Simulation summary

With r2SCAN, we obtain for Ag3BiSe4 in P-43m a formation energy of -0.10 eV per atom.
With r2SCAN, we obtain for CsRbLi2Se2 in P4mm, No. 99 an electron effective mass of 0.29 electron masses.
Calculations on Ga6AlAsSb6 in Imm2, No. 44 (-0.5% uniaxial strain along [100]) with HSE06 yield a calculated band gap of 0.88 eV.
Calculations on gallium niobate (GaNbO4) in F-43m, No. 216 (-0.75% uniaxial strain along [110]) with HSE06 yield a calculated smallest direct gap of 6.566 eV.
Calculations on NaSbTe2 in R-3m, No. 166 with PET-OMat-S (machine-learned potential) yield a mean lattice thermal conductivity at 300 K of 0.895 W/(m K), a lattice thermal conductivity across the c axis at 300 K of 1.064 W/(m K), a lattice thermal conductivity along the c axis at 300 K of 0.558 W/(m K) and a mean lattice thermal conductivity at 300 K with a single isotope of each element of 0.898 W/(m K). Experimentally, NaSbTe2 (alloy, Fm-3m) has a thermal conductivity of 0.75 W/(m K) (300 K).
Calculations on Mg4SiGe in R-3m with LDA yield a volume of 20.5 Å³ per atom.
Calculations on CsLiMgS2 in I-4m2 with LDA yield a calculated band gap of 3.10 eV.
With HSE06, we obtain for In2GeI4 in C2/m, No. 12 a calculated band gap of 1.28 eV.